Formula  Symmetry  Case  Method  Remark  Result  experimental value
Cu3Au-type Ni3Pt  -  -  r²SCAN  doubtful  mean magnitude of the group velocity on the Fermi surface 2.667 10⁵ m/s  -
CrI6Mn2  C2/m  -  PBEsol+DMFT  -  largest local d moment surviving at long times in the paramagnet 4.877 Bohr magnetons; largest instantaneous d-shell moment m_inst 4.889 Bohr magnetons  -
AlFe2Rh2Ti2Zn  P-4m2  -  r²SCAN  doubtful  calculated band gap 0.0 eV  -
NiOsSc2  P4/mmm  -  BEEF-vdW  -  ΔHf -0.5 eV atom⁻¹  -
S2Se4Ta2V  P3m1  -  r2SCAN+rVV10  -  ΔHf -0.9 eV atom⁻¹  -
corundum-type In2O3  R-3c  -  DD-RSH-CAM  -  calculated lowest direct band-gap energy E_dir 3.588 eV  In2O3 (Ia-3): optical gap 3.7 eV
PbGe13Si2  P3m1  -  PET-OMAD-S (machine-learned potential)  -  softest optical mode frequency at q = 0 (negative if unstable) 21.23 1/cm  -
LaNiO3  P4/mbm  -  WC  -  density of electronic states g(E) within roughly 0.2 eV on either side of the Fermi level 0.326 states/eV per atom; DOS spin polarization near EF -29.69 %; largest atomic spin magnetic moment 0.332 Bohr magnetons  -
TaNiCo2  P4/mmm  -  PBEsol  doubtful  density of electronic states g(E) within roughly 0.2 eV on either side of the Fermi level 0.648 states/eV per atom; DOS spin polarization near EF -51.81 %  -
Cd4Hg2SeTe5  Cm  external pressure of 2 GPa  r²SCAN  -  calculated band gap 0.5 eV  -
Pt5Ag3  Amm2  -0.5% biaxial strain in the (001) plane  r²SCAN  -  cell volume per atom 16 Å^3/atom  -
CdGaInO4  R3m  using the InGaZnO4 cell parameters  r2SCANh  -  calculated band gap 2.4 eV  -
Hf3S2Te4  P3m1  -  rev-vdW-DF2  -  cell volume per atom 27 Å^3/atom  -
CaPdRuGe2  I-4m2  -  MACE-MPA-0 (machine-learned potential)  -  modulus of rigidity (Hill average) 37.64 GPa; Young's modulus (Voigt–Reuss–Hill average) 99.43 GPa; elastic stiffness constant C11 138.5 GPa; elastic stiffness constant C12 58.86 GPa; elastic stiffness constant C13 76.90 GPa; elastic stiffness constant C33 130.8 GPa  -
C6H14Cl4CoN2  P21/c  -  rVV10  -  total magnetic moment per atom 0.1 μ_B/atom  -
CoCu3  Cmmm  using the CoPt3 cell parameters  HISS  -  total magnetic moment per atom 0.5 μ_B/atom  -
Rb2Cu2TiS4  P42/mcm  +1% biaxial strain in the (001) plane, other dimensions held  WC  -  calculated band gap 1.7 eV  unstrained Rb2Cu2TiS4 (P42/mcm): band gap 2.19 eV (optical absorption)
Ca2LaIn9  I4/mmm  I4/mmm order with 67% unlike pairs  r²SCAN  -  cell volume per atom 26 Å^3/atom  -
FeO3Sc  R-3c  -  HSE06  -  largest atomic spin magnetic moment 4.251 Bohr magnetons  FeO3Sc (R3c): ordered moment 3.71 μB (for Fe, roughly, at 5 K)
Cr3Ge  Fm-3m  +1% biaxial strain in the (111) plane, other dimensions held  PBEsol+DMFT  -  largest local d moment surviving at long times in the paramagnet 0.698 Bohr magnetons; largest instantaneous d-shell moment m_inst 2.142 Bohr magnetons; m*/m_band 1.673  -
La2Nb2O9Pb  I4/mmm  using the BaLa2Nb2O9 cell parameters  r²SCAN  -  calculated lowest direct band-gap energy E_dir 2.260 eV  -
B3TaTiV  Imm2  -  MS2  doubtful: it includes the strain energy of another functional's geometry  ΔHf -0.4 eV atom⁻¹  -
Ba4BiI5  Immm  -  PBEsol  -  directionally averaged hole effective mass (harmonic mean) 0.503 m_0  -
InSb2Se4  Cm  Cm order  r2SCAN+D3(BJ)  -  density of electronic states g(E) within roughly 0.4 eV on either side of the Fermi level 0.241 states/eV per atom; total energy minus that of the C2/m configuration in which 40% of pairs are unlike -9.464 meV atom⁻¹  -